Calculated properties

[DFT (PBE)] NiSi (space group P6_3/mmc), initialized in the wurtzite phase: DOS within ~0.2 eV of EF = 0.507 states/eV per atom, average Fermi velocity = 6.844 10⁵ m/s, relative total energy (P213 phase taken as zero) = 382.2 meV atom⁻¹
[optB88-vdW] Mg5Zn2O7 (space group R-3m), -0.75% [11-20] uniaxial strain: conduction-band effective mass = 0.34 m_e
[PET-OMAD-S (machine-learned potential)] cubic Cs3Sb (space group Fm-3m), ε_biax = +2.4% in the (110) plane (remark: without LO-TO splitting): ω_max(Γ) = 74 cm⁻¹
[PET-OMat-S (machine-learned potential)] ScCd (space group Pm-3m), lattice fixed to that of ScAg: GH = 40.30 GPa, aggregate Young's modulus Y (VRH) = 106.0 GPa, C11 = 118.8 GPa, C12 = 83.92 GPa, C44 = 69.90 GPa, Poisson's ratio from the Hill-averaged bulk and shear moduli = 0.315
[MACE-MPA-0 (machine-learned potential)] MgZnO2 (space group R-3m) (remark: without LO-TO splitting): ω_max(Γ) = 512 cm⁻¹
[DFT (PBEsol)] CaCdZn2O4 (space group Amm2), -1.5% biaxial strain in the (010) plane: conduction-band effective mass = 0.21 m_e
[DFT (PBEsol)] LiInB2C2 (space group P-3m1): DOS within ~0.2 eV of EF = 0.198 states/eV per atom
[MACE-MPA-0 (machine-learned potential)] ordered GeS0.5Se0.5 (space group R3m): formation energy from the elements = -0.21 eV/atom
[DFT (PBEsol)] MgCdS2 (space group P3m1), -2% uniaxial strain along [11-20]: E(ε) − E(0) = 1.575 meV atom⁻¹, σ (uniaxial, tension positive) = -1.014 GPa
[mBJ] H2CdGeO4 (space group Pm): conduction-band effective mass = 0.37 m_e
[r²SCAN+D3(BJ)] LiOH (space group P4/nmm), ε_biax = -2% in the (001) plane: conduction-band effective mass = 0.70 m_e
[r2SCAN meta-GGA] ScInGa2O6 (space group Cm) (remark: doubtful: it includes the strain energy of another functional's geometry): formation energy from the elements = -2.34 eV/atom
[GW (G0W0 from PBE)] B2AlAs3 (space group Imm2): theoretical direct gap Eg,dir = 1.367 eV
[WC] Ba2ZrTiO6 (space group P4/mmm) (remark: doubtful: it includes the strain energy of another functional's geometry): formation energy from the elements = -3.29 eV/atom
[HSEsol] Cu2CdSnO4 (space group C2/m), (001)-plane biaxial strain: +1.5%, cell clamped out of plane: theoretical direct gap Eg,dir = 1.560 eV
[WC] K2S3 (space group Cmc2_1), ε_biax = -3% in the (001) plane: V/N = 25.4 A^3/atom [lab value: unstrained K2S3 (Cmc21): volume = 27.08 Å³/atom (diffraction)]
[DFT (PBEsol)] ZrSiO4 (space group F-43m): ε(0) = 4.2 [lab value: ZrSiO4 (zircon, I41/amd): static permittivity = 12 (ceramic, approximate value)]
[LAK] SrZrO3 (space group Cmcm) (remark: doubtful: it includes the strain energy of another functional's geometry): formation energy from the elements = -3.64 eV/atom [lab value: SrZrO3 (orthorhombic perovskite, Pnma): formation enthalpy = -1768 kJ/mol (powder, 298.15 K, emf third-law analysis combined with binary oxide data)]
[DFT (PBEsol)] zinc-blende CdS (space group F-43m): lattice parameter along the a axis = 5.835 Å, D_calc = 4.831 g/cm^3, average nearest-neighbor distance ⟨dNN⟩ = 2.526 Å [lab value: a = 5.82 Å (cubic, X-ray diffraction), density = 4.82 g/cm³ (cubic)]
[MACE-MPA-0 (machine-learned potential)] ReNiP (space group F-43m): C11 = 194.1 GPa, C12 = 266.3 GPa, C44 = -358.6 GPa
[EAM (force field)] FeCo2Pt (space group P2/m), shear strain of +1.12% between the [010] and [100] directions: E(ε) − E(0) = 0.328 meV atom⁻¹, tangential stress = 0.778 GPa
[WC] YGa2N3 (space group Immm): V/N = 11.3 A^3/atom
[DFT (PBE)] GeBi2Te4, 2D sheet (remark: doubtful): ionisation energy = 5.26 eV
[DFT (PBE)] PbHg2SSe2 (space group P-3m1) (remark: without LO-TO splitting): ω_max(Γ) = 169 cm⁻¹